Computed values

AgAlSiTe4 in I-4, tetragonal / DFT (r2SCAN) / unit-cell edge length a: 6.167 angstrom / lattice parameter c: 11.46 angstrom
ScNiCuSn in F-43m / DFT (r2SCAN) / unit-cell edge length a: 6.288 angstrom / density: 7.637 g/cm^3 / mean nearest-neighbour distance: 2.723 angstrom / mean interatomic distance between nickel and its 8 nearest neighbouring atoms: 2.723 angstrom
Ag3C6FeN6 in P-31m, trigonal / DFT (PBEsol) / unit-cell edge length a: 6.729 angstrom / lattice parameter c: 7.303 angstrom; vs experimental value: a = 7.028, c = 7.255 Å (295 K, powder X-ray diffraction)
Ta2VFe3 in P63/mmc / DFT (PBEsol) / unit-cell edge length a: 4.852 angstrom / lattice parameter c: 7.606 angstrom / density: 12.43 g/cm^3 / mean nearest-neighbour distance: 2.477 angstrom / shortest interatomic contact: 2.342 angstrom
C4TaWZr2 in P2/m, monoclinic / DFT (r2SCAN) / unit-cell edge length a: 5.549 angstrom / b: 3.205 angstrom / lattice parameter c: 5.589 angstrom
ZnAl2O4 spinel in Fd-3m, Rh substituting for Al, 1 in 8 / DFT (r2SCAN) / unit-cell edge length a: 8.136 angstrom / average of the 6 shortest interatomic distances from the doping site: 2.041 angstrom / relative change in volume per atom: 2.043 %
Au7Zn in Fm-3m, cubic / DFT (r2SCAN) / unit-cell edge length a: 8.187 angstrom
OS2Y2 in P21/c, monoclinic / hybrid DFT (HSE06) / unit-cell edge length a: 8.263 angstrom / b: 6.872 angstrom / lattice parameter c: 6.849 angstrom / density: 4.465 g/cm^3 / mean nearest-neighbour distance: 2.446 angstrom / conventional unit cell angle β: 99.41 deg; vs experimental value: a = 8.255, b = 6.885, c = 6.853 Å (293 K, X-ray diffraction, on the paper's own axes)
Pt3S2Se2Te2 in Cm / DFT (PBEsol) / unit-cell edge length a: 19.68 angstrom / b: 3.780 angstrom / lattice parameter c: 4.979 angstrom / density: 9.528 g/cm^3 / mean nearest-neighbour distance: 2.487 angstrom / conventional unit cell angle β: 91.37 deg
mercury telluride (HgTe) in P3221, trigonal, Al at the Hg position, 1 in every 12 substituted / DFT (r2SCAN) / unit-cell edge length a: 4.573 angstrom / lattice parameter c: 10.54 angstrom / average of the 2 shortest interatomic distances from the doping site: 2.624 angstrom / relative change in volume per atom: -1.307 %
Sn3SrTi in P63/mmc, hexagonal / DFT (r2SCAN) / unit-cell edge length a: 6.952 angstrom / lattice parameter c: 6.333 angstrom
body-centered cubic niobium, substitutional Cr impurity, 1 in every 32 substituted / DFT (r2SCAN) / unit-cell edge length a: 3.292 angstrom / average of the 8 shortest interatomic distances from the doping site: 2.762 angstrom / relative change in volume per atom: -1.204 %